Simulation summary

We ran r²SCAN+rVV10 on PdMo7Se16 in P1 and found that its K$_{0}$ is 46 GPa.
We ran r²SCAN+rVV10, against HSE06's band edges on a H interstitial in Sr$_{3}$Al$_{2}$As$_{4}$ in C2/c and found that its depth of the deepest CTL from the closest band edge is 0.46 eV, its donor ionization energy is 1.32 eV, its acceptor charge transition level referenced to the VBM is 0.46 eV and its formation energy of H_i⁺ at the VBM is 0.83 eV.
We ran r²SCAN on Rh as a dilute alloying solute in Ti$_{8}$CN$_{4}$ in P-4m2 and found that its E$_{sol}$(Rh) is 1.13 eV, its ΔH$_{sol}$(Rh) at saturation is 2.42 eV and its lattice volume change per dissolved rhodium atom is -1.9 Å3.
We ran r²SCAN on Tb$_{3}$Ni$_{2}$B$_{2}$N$_{3}$ in I4/mmm and found that its formation enthalpy is -1.4 eV atom⁻¹.
When TlCaBr3 in Cmcm is calculated with r²SCAN, the total magnetic moment per atom is 0.0 μ_B/atom.
When Ag$_{3}$BiCl$_{6}$ in R-3 is calculated with HSE06, the theoretical smallest direct band-gap energy E$_{g}$,dir is 3.89 eV.
We ran HSE06 on CaPbO3 in Pnma and found that its formation enthalpy is -1.7 eV atom⁻¹.
When a Na interstitial in Mg$_{2}$SnGeN$_{4}$ in Pmn2$_{1}$ is calculated with the study of a defect (r²SCAN, against HSE06's band edges), the E$_{f}$(defect) at E$_{F}$ = (E$_{V}$ + E$_{C}$)/2 for the most favorable chemical potentials is 1.88 eV and the interstitial formation energy at mid-gap (elemental reference) is 1.28 eV.
We ran r²SCAN+rVV10 on rock salt indium(III) antimonide and found that its formation enthalpy is -0.1 eV atom⁻¹. When InSb (F-43m) is measured, the formation enthalpy is -30.5 kJ/mol.
We ran r²SCAN+U on Ba3Fe2TiO8 in Ama2 and found that its shear modulus μ is 62 GPa and its Young's modulus E is 156 GPa.
We ran HSE06 on BiInO$_{3}$ (bismuth indate) in Pna2$_{1}$ and found that its volume per atom is 14 Å^3/atom. Experiment gives it a volume of 13.99 Å³/atom (diffraction).
We ran G0W0 with spin-orbit coupling on LiTlMgSe3 in Cm and found that its theoretical band gap is 2.3 eV.